BaZrN2 (P4/nmm): theory against experiment

Lattice constant c: calculated: r²SCAN 8.402 Å; HSE06 8.405 Å | measured: 8.392 Å (powder, diffraction)